Computed values

At the r²SCAN+rVV10 level, AlGaNi2S5 [#160] shows a formation energy of -0.80 eV per atom.

According to GGA-PBEsol, FeNb2 [#136] has a volume per atom of 15.1 Å³/atom.

At the r²SCAN level, sodium manganese(III) oxide (NaMnO2) [#15] shows an energy by which the lowest altermagnetic ordering is favored over its best non-AM competitor of 0.1 meV per magnetic atom, an avg. altermagnetic splitting ΔE_avg of 0.104 eV and a largest altermagnetic splitting between spin-up and spin-down bands of 0.27 eV.

At the GGA-PBEsol level, the (110) facet of Zn3V3C [#227] shows an E_surf of 2.59 J/m².

According to HSE, TiMgO2 [#2] has a maximum on-site magnetic moment of 1.07 μB and a spontaneous magnetization of 0.00 T.

At the r²SCAN with spin-orbit coupling in second variation level, VCr2MnTe6 [#162] shows a μ_orb of the most magnetic atom (r2SCAN) of 0.040 μB.

According to r²SCAN, the (120) facet of trisilicon tetranitride (Si3N4) [#74] has a VBM depth below vacuum of 5.77 eV.

At the r²SCAN level, ZrCa4O6 [#167] (no spin) shows a theoretical density of 3.82 g/cc and a crystal binding energy relative to isolated atoms of 6.08 eV per atom.

At the r²SCAN level, YMgAuO3 [R3m] shows a formation energy of -2.58 eV per atom.

At the HSEsol level, caesium silver indium chloride double perovskite shows a computed minimum vertical gap between the valence and conduction bands of 2.33 eV, a computed E_g (with SOC) of 2.31 eV, a theoretical density of 4.14 g/cc and a decomposition energy (negative if stable) of -12 meV atom⁻¹.

According to r²SCAN, the (100) facet of W2PoO8 [#227] has a VBM depth below vacuum of 7.93 eV.

At the r²SCAN+rVV10 level, PbMgCd4O8H6F4 [#6] shows a formation energy of -1.68 eV per atom.

According to r²SCAN, monoclinic Nb6C5 (no spin) has a volume per atom of 12.2 Å³/atom. As measured, Nb6C5 (C2/m) has a volume of 12.00 Å³/atom (diffraction).

According to r²SCAN, the (110) surface of RuWO4 [P-421m] has an E_surf of 1.18 J/m².

According to r²SCAN+U+rVV10, FeMnGeO4 [#62] has a shear modulus μ of 44.5 GPa and an E of 120 GPa.

According to r²SCAN, WRu2O6 [#13] has a maximum on-site magnetic moment of 0.37 μB and a spontaneous magnetization of 0.00 T.

According to HSE06+D3, disulphur dinitride (S2N2) [#14] has a computed band gap of 3.89 eV.

According to r²SCAN, In2RuO6 [R-3m] has a formation energy of -1.16 eV per atom.

According to the RPA on two polymorphs, spinel zinc aluminum selenide has a RPA correction to the energy relative to the starting structure of 0.0 meV atom⁻¹ and a RPA relative energy (starting structure as zero) of 0.0 meV atom⁻¹.

According to r²SCAN, Ta5Ge [#165] has a theoretical density of 15.53 g/cc, a decomposition energy (negative if stable) of 45 meV atom⁻¹, a crystal binding energy relative to isolated atoms of 7.45 eV per atom and a DOS(E_F) of 0.88 per eV per atom.

At the HSE level, Ba6Bi2O11 [P1] shows a computed band gap of 3.16 eV.

According to r²SCAN, Mo2ZrN4 [#19] has a formation energy of -1.14 eV per atom.

According to PBEsol+DMFT at 600 K with a fixed double counting, HfMoCo4Zn2 [P4/mmm] (double counting: fixed, bands: pbesol, kelvin: 600) has a magnetic-ion contribution to the states at the poorer edge of the DMFT gap (0 if there is no gap or a wide band sets it) of 0.00 %.

According to r²SCAN+rVV10, GeAs2Se5 [P21] has a formation energy of -0.17 eV per atom.